{"compound": "cubic RhAgRb₂F₆", "space_group": "Fm3̄m, No. 225", "method": "r2SCAN", "mean atomic volume [Å^3/atom]": 16.3}
{"compound": "La2SbO2", "space_group": "I4/mmm", "method": "r2SCAN", "mean atomic volume [Å^3/atom]": 23.1}
{"compound": "tetragonal Ga₂Se₃", "space_group": "I4₁md, No. 109", "system": "biaxially strained by -1.2% in the (001) plane", "method": "PET-OMAD-S (machine-learned potential)", "mean atomic volume [Å^3/atom]": 27.1, "lab value": "unstrained Ga2Se3 (Cc): volume 24.56 Å³/atom (diffraction)"}
{"compound": "monoclinic Nb₅Ti", "space_group": "C2/m, No. 12", "method": "PET-MAD-S 1.6 (machine-learned potential)", "mean atomic volume [Å^3/atom]": 18.0}
{"compound": "Na2InI3", "space_group": "Immm", "method": "OFR2", "mean atomic volume [Å^3/atom]": 35.1}
{"compound": "MgPb3Sn2Te6", "space_group": "C2/m", "system": "at 4 GPa", "method": "HSE06", "mean atomic volume [Å^3/atom]": 30.0}
{"compound": "monoclinic Mg₄GeSe₃S₂", "space_group": "Cm, No. 8", "method": "r2SCAN", "mean atomic volume [Å^3/atom]": 19.9}
{"compound": "trigonal SnCdMgS₃", "space_group": "P3m1, No. 156", "system": "biaxially strained by +0.5% in the (112̄0) plane", "method": "PBEsol", "mean atomic volume [Å^3/atom]": 20.5}
{"compound": "rock-salt BaO", "space_group": "Fm-3m", "method": "PET-OMat-S (machine-learned potential)", "mean atomic volume [Å^3/atom]": 22.1}
{"compound": "tetragonal Al₂SrTe₄", "space_group": "P4/nbm, No. 125", "system": "biaxially strained by -2% in the (110) plane", "method": "LDA", "mean atomic volume [Å^3/atom]": 29.9}
{"compound": "trigonal Al₂B₄As₃Sb₃", "space_group": "P3m1, No. 156", "method": "CAM-B3LYP+SOC", "mean atomic volume [Å^3/atom]": 18.8}
{"compound": "orthorhombic MgBa₂As₂", "space_group": "Cmc2₁, No. 36", "method": "MACE-MPA-0 (machine-learned potential)", "mean atomic volume [Å^3/atom]": 33.3}
{"compound": "tetragonal Ag₂MgSiSe₄", "space_group": "I4̄2m, No. 121", "system": "under uniaxial strain of -1.5% in the [001] direction", "method": "r2SCAN", "mean atomic volume [Å^3/atom]": 25.1}
{"compound": "cubic Sr₃AsBr₃", "space_group": "Pm3̄m, No. 221", "method": "r2SCAN", "mean atomic volume [Å^3/atom]": 35.0}
{"compound": "rhombohedral ordered AlAs₀.₂Sb₀.₈", "space_group": "R3m, No. 160", "method": "PET-OMAD-S (machine-learned potential)", "mean atomic volume [Å^3/atom]": 27.8}
{"compound": "Au2CdSiSe2STe", "space_group": "Cm", "method": "LDA", "remark": "doubtful: it relaxed to a cell whose proportions differ from the given one's by over 8%", "mean atomic volume [Å^3/atom]": 23.9}
{"compound": "triclinic ordered BaAl₀.₅Ga₁.₅O₄", "space_group": "P1, No. 1", "method": "MACE-MPA-0 (machine-learned potential)", "mean atomic volume [Å^3/atom]": 16.3}
{"compound": "In3GaAlN5", "space_group": "R3m", "system": "+3% biaxial strain in the (10-10) plane", "method": "GFN1-xTB (tight binding)", "mean atomic volume [Å^3/atom]": 15.8}
{"compound": "monoclinic HfTeSe", "space_group": "C2/m, No. 12", "method": "rVV10", "mean atomic volume [Å^3/atom]": 28.8}
{"compound": "orthorhombic AlGaZn₂Ce", "space_group": "Imm2, No. 44", "method": "HSE06", "mean atomic volume [Å^3/atom]": 19.6}
{"compound": "tetragonal MgBaSb", "space_group": "I4/mmm, No. 139", "method": "PBEsol", "mean atomic volume [Å^3/atom]": 31.6}
{"compound": "In4Sn2TeS", "space_group": "I-4", "method": "PBEsol", "mean atomic volume [Å^3/atom]": 33.1}
{"compound": "Cd3Be2SSe4", "space_group": "R3m", "method": "PBEsol", "mean atomic volume [Å^3/atom]": 22.7}
{"compound": "Cs2MgPbSe2S2", "space_group": "C2", "method": "optB86b-vdW", "mean atomic volume [Å^3/atom]": 31.5}
{"compound": "ScTi", "space_group": "P-3m1", "system": "4 + 4 superlattice", "method": "r2SCAN", "remark": "doubtful", "mean atomic volume [Å^3/atom]": 20.7}
{"compound": "monoclinic AlAg₂", "space_group": "C2/m, No. 12", "method": "SG4", "mean atomic volume [Å^3/atom]": 16.2}
{"compound": "rhombohedral ordered MgS₀.₄Se₀.₄Te₀.₂", "space_group": "R3m, No. 160", "method": "r2SCAN", "mean atomic volume [Å^3/atom]": 26.1}
{"compound": "tetragonal Au₂CuV", "space_group": "I4̄m2, No. 119", "method": "HSE12s", "remark": "not the ground state; doubtful", "mean atomic volume [Å^3/atom]": 16.3}
{"compound": "triclinic ordered Al₀.₅In₀.₅GaS₂Se", "space_group": "P1, No. 1", "method": "SevenNet-0+D3(BJ) (machine-learned potential)", "mean atomic volume [Å^3/atom]": 23.0}
{"compound": "monoclinic Au₂H₂SeS", "space_group": "Cm, No. 8", "method": "rVV10", "mean atomic volume [Å^3/atom]": 19.9}
{"compound": "rhombohedral SnBi₂CaO₆", "space_group": "R3, No. 146", "method": "r2SCAN", "mean atomic volume [Å^3/atom]": 14.8}
{"compound": "trigonal Nb₄Ta₂C₃N₃", "space_group": "P3m1, No. 156", "method": "r2SCAN+SOC", "mean atomic volume [Å^3/atom]": 10.9}